Computed values

When bcc elemental tantalum (-1.5% biaxial strain in the (111) plane) is calculated with PBEsol, the cell volume per atom is 17 A^3/atom. Experiment gives unstrained Ta (Im-3m) a volume of 18.01 Å³/atom (diffraction).
When VFePtPd (space group I$\bar{4}$m2, tetragonal) is calculated with mBEEF (remark: doubtful), the cell volume per atom is 14 A^3/atom.
We ran PET-MAD-S 1.6 (machine-learned potential) on MgBeSi$_{2}$As$_{4}$ (space group I$\bar{4}$, tetragonal) and found that its cell volume per atom is 21 A^3/atom.
When MgAu2Al (space group P4/mmm) is calculated with BEEF-vdW, the cell volume per atom is 17 A^3/atom.
When chalcopyrite CuTlTe$_{2}$ is calculated with SOGGA, the cell volume per atom is 30 A^3/atom.
We ran HSE12 on VAgGa (space group P4/nmm, tetragonal) and found that its cell volume per atom is 15 A^3/atom.
We ran HSE06 on Cd$_{2}$SSe (space group P$\bar{4}$m2, tetragonal) and found that its cell volume per atom is 27 A^3/atom.
We ran PBEsol+U on ZnZr$_{3}$O (space group Pm$\bar{3}$m, cubic) and found that its cell volume per atom is 17 A^3/atom.
When RbMgH$_{2}$F (space group P4/mmm, tetragonal) is calculated with SOGGA11, the cell volume per atom is 16 A^3/atom.
When In3BP3As (space group Amm2) is calculated with r²SCAN, the cell volume per atom is 23 A^3/atom.
When SrAuH$_{3}$ (space group R3m, rhombohedral) is calculated with HSE06, the cell volume per atom is 15 A^3/atom.
When LaPtSn (space group P$\bar{6}$m2, hexagonal) (-2.4% biaxial strain in the (11-20) plane) is calculated with HSE06, the cell volume per atom is 24 A^3/atom. As measured, unstrained LaPtSn (Pnma) has a volume of 23.63 Å³/atom (diffraction).
When Cs$_{2}$SrMnI$_{2}$Br$_{4}$ (space group I4/mmm, tetragonal) is calculated with vdW-DF-cx, the cell volume per atom is 37 A^3/atom.
We ran HSE06 on Ga3Al2AsP4 (space group Imm2) and found that its cell volume per atom is 21 A^3/atom.
We ran vdW-DF2 on PdSnS4 (space group C2/m) and found that its cell volume per atom is 23 A^3/atom.
When K$_{2}$CaCl$_{4}$ (space group C2/m, monoclinic) (-1% biaxial strain in the (010) plane) is calculated with MACE-MPA-0 (machine-learned potential), the cell volume per atom is 30 A^3/atom.